Calculated properties

tetragonal Mg1 Mn1 Si1 (space group P4/nmm) | DFT (LDA) | calculated band-gap energy 0.00 eV
Bi3InSe6 (space group P21/m) | DFT (LDA) (remark: doubtful: it includes the strain energy of another functional's geometry) | ΔH$_{f}$ -0.32 eV atom⁻¹
layered perovskite strontium orthotitanate (100), d$_{slab}$ = 9.7 Å | hybrid DFT (HSE06) | calculated band-gap energy 3.32 eV [experiment: bulk Sr2TiO4 (Ruddlesden-Popper n=1 layered perovskite, tetragonal, I4/mmm): band gap 3.33 eV (powder, UV-Vis diffuse reflectance)]
orthorhombic Cs2 Te3 (space group Immm), Sb$_{Te}$ defect (4-fold site), substitution level 1/21 | r2SCAN+rVV10 | substitutional energy 0.49 eV
monoclinic Al4 In1 N8 Sc3 (space group Pm) | DFT (r2SCAN) | ΔH$_{f}$ -1.47 eV atom⁻¹
tetragonal Al3 Au1 La2 Zn4 (space group P$\bar{4}$m2), Si$_{Al}$ defect (5-fold site), substitution level 1/12 | HSE12s | electronic DOS in a window of about ±0.4 eV centered on the Fermi energy 0.386 states/eV per atom
tetragonal Ca2 Cu4 P5 Pd2 (space group I4/mmm), V$_{Pd}^{×}$ defect, 26-site supercell | r2SCAN+SOC | electronic DOS in a window of about ±0.4 eV centered on the Fermi energy 0.279 states/eV per atom
triclinic Au3 Ge2 (010) (space group P$\bar{1}$), d$_{slab}$ = 10.5 Å | DFT-PBEsol | surface formation energy 0.61 J/m²